rVV10 run on GaB3N2As2 (Pmm2) finished: calculated E_g = 0.21 eV
r²SCAN run on V2TiZrN4 (P2/m) (remark: doubtful) finished: calculated E_g = 0.00 eV
DFT-LDA run on AlMn2As3 (P-6m2), at 9 GPa finished: average DOS within approximately ±0.2 eV of the Fermi level = 0.698 states/eV per atom
GGA-PBEsol run on Hf5Ta (P-62m), lattice parameters set to ScHf5 values finished: average DOS within approximately ±0.2 eV of the Fermi level = 1.175 states/eV per atom
DFT-LDA run on RuNi2CoSi4 (Pm), at 6 GPa finished: average DOS within approximately ±0.2 eV of the Fermi level = 0.427 states/eV per atom, spin polarization ratio near the Fermi energy = -14.64 %, largest on-site spin moment = 0.131 μB
revPBE run on Sn8CuPd (C222) finished: average volume per atom = 25.8 Å3/atom
HSE06@PBE run on ZnMg2O3 (P-6m2), +1% isotropic strain within the (0001) plane finished: calculated E_g = 3.62 eV
r²SCAN run on NbTaN2 (P-6m2), +5.4% shear deformation between [1-100] and [0001] finished: average DOS within approximately ±0.2 eV of the Fermi level = 0.175 states/eV per atom, mean Fermi speed = 4.621 10⁵ m/s
GGA-PBE run on K2MgHfO4 (C2/m), +1% uniaxial strain along [001] finished: electron effective mass = 0.82 mₑ
DFT-LDA run on cubic TiSrO3 (Pm-3m), -3% [111] uniaxial strain finished: average volume per atom = 11.3 Å3/atom [observed: unstrained TiSrO3 (Pm-3m): volume = 11.91 Å³/atom (diffraction)]
DFT-LDA run on Al2NiNb (I-4m2) finished: lowest q = 0 optical phonon frequency ν_opt (minus sign if imaginary) = 132.6 1/cm
PBE+D3(BJ) run on W2S3Se (P3m1) finished: average volume per atom = 18.0 Å3/atom
r²SCAN run on rocksalt HfN finished: average DOS within approximately ±0.2 eV of the Fermi level = 0.301 states/eV per atom, mean Fermi speed = 11.00 10⁵ m/s
GGA-PBEsol run on Pd3Co3Fe2 (P4mm) finished: average volume per atom = 12.3 Å3/atom
optB88-vdW run on Al8Se5S3 (Pm), +1.6% isotropic strain within the (001) plane finished: calculated E_g^dir = 1.171 eV
GGA-PBEsol run on Mg6As3P (R-3m) finished: formation energy per atom = -0.45 eV atom⁻¹